{"formula": "K2CuNbS4", "sg": "Fddd, #70", "case": "Pb on the Cu site (Pb_Cu), site fraction 1/4", "xc": "GW (G₀W₀@r2SCAN)", "calculated E_gap (HOMO-LUMO) [eV]": 1.519}
{"formula": "CsAg3F6", "sg": "P1", "case": "neutral F vacancy (site 5 of 6), 30-atom cell, from the pure elements", "xc": "r2SCAN+D3(BJ)", "remark": "doubtful: it includes the strain energy of another functional's geometry", "formation enthalpy [eV]": 2.22}
{"formula": "ZrCl", "sg": "P-3m1", "case": "sheet, 3 layers", "xc": "r2SCAN+SOC", "work function [eV]": 4.50}
{"formula": "AuPb3", "sg": "I-42m", "case": "(110) surface, 8.5 Å film", "xc": "PBEsol", "surface energy σ [J m-2]": 0.52}
{"formula": "monoclinic Ba2TiO4", "case": "Rh on the Ti site (Rh_Ti), site fraction 1/4", "xc": "r2SCAN", "remark": "doubtful: it includes the strain energy of another functional's geometry", "substitution energy [eV]": 9.26}
{"formula": "Fe3Al2Si3", "sg": "P-1, #2", "xc": "HSE06", "calculated max. energy gap near E_F [eV]": 1.060, "calculated E_gap (HOMO-LUMO) [eV]": 1.060, "observed": "band gap 0.18 eV (polycrystal, Arrhenius plot of resistivity)"}
{"formula": "PtNiCu3", "sg": "Imm2, #44", "xc": "PBEsol", "DOS near E_F (about ±0.2 eV) [states/eV per atom]": 0.699, "Voigt–Reuss–Hill shear modulus [GPa]": 67.05, "isotropic Young's modulus in the Voigt–Reuss–Hill (VRH) scheme [GPa]": 181.1, "ν (Hill average)": 0.350, "polycrystalline P-wave velocity [km s⁻¹]": 4.859, "transverse acoustic velocity v_T in polycrystalline form [km s⁻¹]": 2.331}
{"formula": "Ba5As2", "sg": "C2/c, #15", "case": "(001) face, film 8.6 angstroms in thickness", "xc": "r2SCAN", "work function [eV]": 2.37}
{"formula": "La2Cu2O5", "sg": "Pbam", "case": "B substituting for Cu, 1 in 8", "xc": "PBEsol", "substitution energy [eV]": -3.57}
{"formula": "CaVCrB6", "sg": "Imm2", "xc": "HSE06", "DOS near E_F (about ±0.4 eV) [states/eV per atom]": 0.272, "alloy formation enthalpy from the Immm parent compounds CaCr2B6 and CaV2B6 [meV per atom]": 4.390}
{"formula": "Y3ScAl4", "sg": "P4/mmm, #123", "xc": "r2SCAN", "cell volume per atom [Å3/atom]": 22.3}
{"formula": "Ni5InTe", "sg": "P4/mmm", "xc": "PBEsol", "DOS near E_F (about ±0.4 eV) [states/eV per atom]": 0.615}